Simulation summary

DFT-HSE06 run on TbBO3 (R-3c) (remark: 4f levels left out) finished: calculated band gap = 6.84 eV
DFT-HSE06 run on AgCs2TaTe4 (No. 2) finished: calculated band gap = 1.89 eV
DFT-HSE06 run on Li2Ca5Si4S8 (P-3m1) finished: calculated band gap = 1.65 eV
DFT-HSE06 run on Dy2O2Se (No. 164) (remark: 4f levels left out) finished: calculated band gap = 3.13 eV
DFT-HSE06 run on BClCu2Se3Zn (No. 31) finished: calculated band gap = 1.61 eV
r²SCAN+rVV10 run on MgTe (No. 194) finished: calculated band gap = 1.44 eV [experiment: MgTe (F-43m): band gap 3.6 eV]
DD-r²SCANH run on BeMg4O25Si10 (No. 37) finished: calculated band gap = 9.67 eV
DFT-HSE06 run on Al4CuSb3Te2 (No. 119) finished: calculated band gap = 1.57 eV
DFT-HSE06 run on AgN4Pa3S2 (No. 164) finished: calculated band gap = 2.49 eV
DFT-HSE06 run on As2Rb2Zr (No. 72) finished: calculated band gap = 1.20 eV
DFT-HSE06 run on α-MnS (Fm-3m) finished: calculated band gap = 2.82 eV
DFT-HSE06 run on ZnSiAs2 (P-4m2) finished: calculated band gap = 0.82 eV [experiment: ZnSiAs2 (I-42d): band gap 1.7 eV]
DD-r²SCANH with spin-orbit coupling run on O4SeTe (No. 9) finished: calculated band gap = 4.80 eV
DFT-HSE06 run on CdGeRb2S4 (No. 29) finished: calculated band gap = 3.35 eV
DFT-r2SCAN run on Sr2La2MgO4(O2)2 (C2/c) finished: calculated band gap = 3.39 eV
DFT-HSE06 run on RuInGa2 (P42/mnm) finished: calculated band gap = 0.00 eV